We ran SevenNet-l3i5 (machine-learned potential) on Ca2FeO3Cl (space group P4/nmm) and found that its volume is 15.1 Å³/atom. In the lab, Ca2FeO3Cl (P4/nmm) shows a volume of 14.44 Å³/atom (diffraction).
We ran PBEsol on Pb4ZnTe5 (space group C2/m) and found that its volume is 31.1 Å³/atom.
We ran r2SCAN on rhombohedral Mg2Y2Pt3 (space group R-3m) and found that its volume is 20.7 Å³/atom.
When tetragonal Sc4Zr2Al2SiC (space group I4/mmm) is calculated with PBEsol, the volume is 20.5 Å³/atom.
When trigonal LiHf2Cl6 (space group P-31m) is calculated with PET-OMat-S (machine-learned potential), the volume is 22.0 Å³/atom.
When In6AlSb7 (space group R3m) (+1% uniaxial strain along [0001]) is calculated with r2SCAN, the volume is 34.6 Å³/atom.
When UPSe (space group P4/nmm) (+1.6% uniaxial strain along [001]) is calculated with MACE-MPA-0 (machine-learned potential), the volume is 20.3 Å³/atom. When unstrained UPSe (P4/nmm) is measured, the volume is 21.30 Å³/atom (diffraction).
We ran rev-vdW-DF2 on orthorhombic silicon(IV) selenide (SiSe2) (space group Ibam) (at p = 6 GPa) and found that its volume is 22.2 Å³/atom. In the lab, SiSe2 (Ibam) at ambient pressure shows a volume of 28.28 Å³/atom (diffraction).